First-principles data

Formula  Space group  Case  experiment  Method  Result
Y-Pd-Ag compound Y3PdAg2  No. 123  -  -  BEEF-vdW  density of states within about 0.4 eV of the Fermi level 0.816 states/eV per atom
GaP3Sb2  No. 146  -  -  WC  density of states within about 0.4 eV of the Fermi level 0.352 states/eV per atom
tantalum niobium nitride (Ta2NbN3)  No. 190  -  -  OFR2  density of states within about 0.4 eV of the Fermi level 0.130 states/eV per atom
TaVPd10  C2/m  on the lattice of HfTaPd10  -  LDA  density of states within about 0.4 eV of the Fermi level 0.807 states/eV per atom; spin polarisation near the Fermi level 23.74 %; largest spin moment on one atom 1.223 μB
magnesium aluminum boride (MgAl2B6)  No. 166  -  -  PBEsol  density of states within about 0.4 eV of the Fermi level 0.106 states/eV per atom; shear modulus (Hill average) 132.8 GPa; Young's modulus (Hill average) 320.5 GPa; highest zone-centre vibration of the computed cell 950.5 cm⁻¹; energy of mixing from AlB2 and MgB2 in the P6/mmm structure -33.83 meV/atom; Poisson's ratio (Hill average) 0.206
AlC4SiTi6  No. 187  -  -  r2SCAN  density of states within about 0.4 eV of the Fermi level 0.306 states/eV per atom
Hf-Sn-Bi compound Hf2SnBi3  No. 115  -  -  HSE06  density of states within about 0.4 eV of the Fermi level 0.342 states/eV per atom
Mg2SSe4TeZn4  No. 12  -  -  r2SCAN  density of states within about 0.4 eV of the Fermi level 0.135 states/eV per atom
Co-V compound CoV  No. 221  -  -  TPSS  density of states within about 0.4 eV of the Fermi level 0.970 states/eV per atom; spin polarisation near the Fermi level 64.18 %; largest spin moment on one atom 1.292 μB
Sc-Co-Ni-Zn compound Sc6CoNi3Zn2  No. 107  -  -  TM  density of states within about 0.4 eV of the Fermi level 0.686 states/eV per atom
copper aluminum gallium sulfide (Cu4AlGaS6)  No. 8  -  -  HISS  density of states within about 0.4 eV of the Fermi level 0.349 states/eV per atom
Zr-Sc compound ZrSc  No. 51  1/1 superlattice  -  BLYP  density of states within about 0.4 eV of the Fermi level 1.416 states/eV per atom
BaSrAu4Ag2Zn4  C2/m  at 6 GPa  -  vdW-DF-cx  density of states within about 0.4 eV of the Fermi level 0.346 states/eV per atom
Ge3Sc2Se2Te4  R3m  -  -  rSCAN  density of states within about 0.4 eV of the Fermi level 0.190 states/eV per atom
Fe3Pt2Pd  P4/mmm  -  -  optPBE-vdW  density of states within about 0.4 eV of the Fermi level 0.806 states/eV per atom; spin polarisation near the Fermi level -48.64 %; largest spin moment on one atom 2.936 μB
theta-MnN  No. 139  +3% uniaxial deformation along [110]  unstrained MnN (theta-MnN, tetragonally distorted NaCl type, I4/mmm): ordered moment 3.3 μB (for Mn, 300 K, neutron powder diffraction)  HSE06  density of states within about 0.4 eV of the Fermi level 0.202 states/eV per atom; largest spin moment on one atom 3.730 μB; uniaxial stress, positive in tension 3.680 GPa